Computed values

formula  symmetry  system  method  remark  result  experiment
As2BaIn4  C2/m, monoclinic  -  PET-OMAD-S (machine-learned potential)  -  formation energy from the elements -0.29 eV per atom  -
Al3Co2Fe3  R3m, rhombohedral  at 9 GPa  PBEsol  -  net spin moment 0.40 μ_B/atom  -
LiFeBr2I2  C2  +0.75% biaxial strain in the (001) plane  SevenNet-0 (machine-learned potential)  -  strain energy per atom 0.171 meV atom⁻¹; average in-plane normal stress (+ tensile, − compressive) 0.097 GPa  -
V3Se4  P-1  -1.5% uniaxial strain along [001]  PET-OMat-S (machine-learned potential)  -  volume per atom 17.9 Å3/atom  unstrained V3Se4 (C2/m): volume = 18.24 Å³/atom (diffraction)
MnO4  P2/m, monoclinic  ferromagnetic order  rev-vdW-DF2  -  cell length a 4.190 Å; b lattice parameter 2.749 Å; unit-cell parameter c 4.581 Å; mass per unit volume 3.818 g/cm3; mean nearest-neighbor separation 1.625 Å; interaxial angle β in the conventional cell 101.4 °  -
AlN  R3m  -  PBEsol  -  volume per atom 10.5 Å3/atom  AlN (P63mc): volume = 10.43 Å³/atom (diffraction)
RbZnP  P-6m2  -  PBEsol  -  formation energy from the elements -0.41 eV per atom  -
D022 niobium trialuminide  -  -  PET-OMat-S (machine-learned potential)  -  formation energy from the elements -0.42 eV per atom  -
B3O15P3PbSr2  C2, monoclinic  uniaxial [100] strain of +3%, laterally clamped  PBEsol  doubtful  average electron effective mass 2.67 m_0  -
Ge2Te  Cmcm, orthorhombic  -  HSE06  -  computed electronic band gap 0.00 eV  -
CuRh4Sc5  P4/mmm, tetragonal  -  SevenNet-0 (machine-learned potential)  without LO-TO splitting  top zone-centre optical mode 238 cm⁻¹  -
AgCo4  I4/m  -3% biaxial strain in the (001) plane  PET-OMat-S (machine-learned potential)  -  strain energy per atom 12.41 meV atom⁻¹; average in-plane normal stress (+ tensile, − compressive) -5.960 GPa  -